Formula	Symmetry	System	measured	Theory	Calculated bandgap energy [eV]
MnFeInGa	Pmmm	ε_biax = -3% in the (010) plane, all other strains zero	-	GGA-PBEsol	0.00
gamma-CuBr	F-43m	P = 0.5 GPa	CuBr (cubic, F-43m) at ambient pressure: band gap = 2.94 eV (293 K)	HSE	2.14
VS	Cm	-	-	r²SCAN	0.00
CdHgSb4S8	C2/m	-	-	vdW-DF-C09	0.65
Ga4Al2As5Sb	P3m1	-	-	HSE	0.69
Mg3GeC2N6	C2/m	-	-	DFT-LDA	2.25
8H-SiC	-	+1% (0001) biaxial strain	unstrained SiC (8-layer polytype, P63mc): band gap = 2.8 eV (optical)	HSE	2.64
Zr3Si	I4/mmm	-	Zr3Si (Ti3P type, P42/n): band gap = 0 eV (a metal, no gap)	HSE	0.00
Mg2ZnSSe2	Cmc21	-	-	HSE12	3.87
pyrargyrite (Ag3SbS3)	R3c	-	band gap = 1.8 eV (pyrargyrite)	HSE	1.89
ordered Hf0.5Zr0.5O2	Pmn21	uniaxial strain ∥ [100]: +3%	-	OFR2	3.49
Ti3C2N	P-3m1	uniaxial strain ∥ [1-100]: +2.4%	-	mBEEF	0.00
InAl2GaPSb3	Cm	-	-	HSE	0.82
Y2AlN3	Immm	-	-	GGA-PBEsol	0.56
TiSnS4	P3m1	-1% (0001) biaxial strain	-	HISS	1.51
MgCN2	R-3m	-0.5% (11-20) biaxial strain	-	GGA-PBEsol	3.66